| Compound | Space group | Case | experiment | Theory | Remark | Result |
|---|---|---|---|---|---|---|
| BaYAs | I4/mmm | - | - | LAK | - | density of states within about 0.2 eV of the Fermi level 1.141 states/eV per atom |
| K₂PdS₂ | #36 | - | - | LDA | doubtful: it includes the strain energy of another functional's geometry | formation energy -1.03 eV per atom |
| CsNa₂Sb | #225 | - | - | GGA-PBEsol | - | theoretical smallest direct gap 0.796 eV |
| Ta₄Pd | #87 | at 10 GPa | - | GGA-PBEsol | - | volume 16.4 Å³ per atom |
| ordered PbMg₀.₅Zn₁.₅S₃ | #6 | - | - | vdW-DF-C09 | doubtful | electron effective mass 0.60 electron masses |
| Ga₅B₃N₇As | #156 | - | - | r2SCAN+rVV10 | - | formation energy -0.46 eV per atom |
| VReSe3Te | Pm | - | - | vdW-DF | - | theoretical band gap 0.00 eV |
| RhMgIn₃ | #221 | - | - | PBEsol+DMFT | - | largest lasting moment of a d shell in the paramagnet 0.022 μB; largest instantaneous moment of a d shell 1.096 μB; mass enhancement of the quasiparticles 1.023 |
| TaIrGe | #215 | - | - | PET-MAD-S 1.6 (machine-learned potential) | - | volume 18.9 Å³ per atom |
| Sn₂H₇N₃O₂ | #2 | - | - | r2SCAN+D3(BJ) | - | theoretical smallest direct gap 3.129 eV |
| CoAu5 | P4/mmm | +1.5% biaxial strain in the (001) plane | - | EAM (force field) | - | energy relative to the unstrained cell 1.716 meV/atom; mean in-plane stress, positive in tension 1.078 GPa |
| Co₃AsO₈ | #166 | at 5 GPa | - | GGA-PBEsol | doubtful: a reported test of magnetic order or of stability may not show what is said of it | magnetic moment 0.17 μB per atom |
| NS₂ | #102 | at 8 GPa | - | rev-vdW-DF2 | - | theoretical band gap 0.62 eV |
| gamma-titanium monoaluminide | #123 | +1.5% uniaxial strain along [110] | - | MACE-MPA-0 (machine-learned potential) | without LO-TO splitting | highest zone-center phonon 276 cm⁻¹ |
| Ti3Ni4 | I4/mmm | - | Ti3Ni4 (R-3): volume 13.03 Å³/atom (293 K, diffraction) | r²SCAN | - | volume 12.9 Å³ per atom |
| Ir4Ni3Ga | I4/mmm | - | - | r²SCAN | doubtful: it includes the strain energy of another functional's geometry | formation energy -0.04 eV per atom |